formula & space group & case & theory & remark & result & experiment \\
\hline
TbCr6Ge6 & Amm2 & - & r²SCAN & 4f moments left out & largest atomic moment 2.85 μB; magnetisation 0.00 T; size of the spin polarisation at Fermi level 0.00 %; lead of parallel spins over the best other order -240 meV per magnetic atom & - \\
CaCu4Al8 & I4/mmm & - & r²SCAN & - & phonon-limited resistivity at 300 K 10.3 μΩ cm & - \\
InGaN2 & I-42d & - & G0W0 with the Wannier-Mott model (from r2SCAN) & with the binding by the Wannier-Mott model & calculated optical gap by G0W0 and the Bethe-Salpeter equation 1.47 eV; energy of the lowest direct exciton by G0W0 and the Bethe-Salpeter equation 1.47 eV & In0.5Ga0.5N (alloy, wurtzite, P63mc): band gap 1.75 eV (film, 295 K, optical absorption) \\
CuTaO3 & C2/m & - & r2SCAN with the gap of HSE06, with independent particles & - & highest principal refractive index at 532 nm 2.38 & - \\
YPdAu2 & P4/mmm & (100) surface & r²SCAN & - & surface energy 0.92 J/m2 & - \\
Ag2MgSiTe4 & I-42m & - & r²SCAN & - & electronic permittivity by r2SCAN 8.00 & - \\
titanium(III) oxyfluoride & P4_2/m & - & r²SCAN & - & energy of formation -3.35 eV/atom & - \\
AuCrTe2 & R3m & - & r²SCAN & - & energy of formation -0.23 eV/atom & - \\